{"formula": "K2ScBiTe4", "sg": "P2/m", "xc": "SCAN", "formation energy [eV per atom]": -1.0}
{"formula": "cotunnite-type ZrO2", "sg": "Pnma", "expt.": "ZrO2 (phase not stated): static permittivity = 25 (approximate value)", "xc": "DFT (LDA)", "static dielectric constant": 25}
{"formula": "Al₄Ga₂N₃As₃", "sg": "No. 8", "case": "+0.8% [100] uniaxial strain", "xc": "DFT-r2SCAN", "density of states within about 0.4 eV of the Fermi level [states/eV per atom]": 0.052}
{"formula": "RbIO₃", "sg": "No. 160", "expt.": "optical gap = 4.0 eV (at an unstated temperature)", "xc": "DFT (LDA)", "calculated band gap [eV]": 3.0}
{"formula": "Sc6Se3TeO2", "sg": "C2/m", "xc": "DFT-PBEsol", "density of states within about 0.4 eV of the Fermi level [states/eV per atom]": 0.544, "shear modulus (Hill average) [GPa]": 50.89, "Young's modulus (Hill average) [GPa]": 130.2, "highest zone-centre vibration of the computed cell [cm⁻¹]": 330.7, "energy of mixing from Sc2SeTe and Sc2SeO in the R-3m structure [meV/atom]": 166.9, "Poisson's ratio (Hill average)": 0.279}
{"formula": "ordered In₀.₅Ga₀.₅Se₀.₅Te₀.₅", "sg": "No. 156", "xc": "DFT (LDA)", "lowest optical phonon at the zone centre (negative if imaginary) [cm⁻¹]": 17.77}
{"formula": "Zn2SnSiSbP3", "sg": "P1", "xc": "DFT-PBEsol", "remark": "doubtful", "mean electronic relative permittivity": 13.79, "long-wavelength refractive index (mean over directions)": 3.713}
{"formula": "Sc2Ga3AlN6", "sg": "Cmmm", "xc": "EV93", "hole mass (harmonic mean over directions) [m_e]": 0.393}
{"formula": "Ga₃In₂NAs₄", "sg": "No. 160", "xc": "PET-MAD-S 1.6 (machine-learned potential)", "remark": "without LO-TO splitting", "highest zone-center phonon frequency [cm⁻¹]": 581}
{"formula": "BaAgAl", "sg": "P4/nmm", "xc": "PET-OMat-S (machine-learned potential)", "bulk modulus [GPa]": 28}
{"formula": "TiCu2Ga", "sg": "P4/mmm", "xc": "r2SCAN+rVV10", "volume [Å³ per atom]": 14}
{"formula": "CoPtSi", "sg": "No. 129", "xc": "r2SCAN-L", "volume [Å³ per atom]": 13}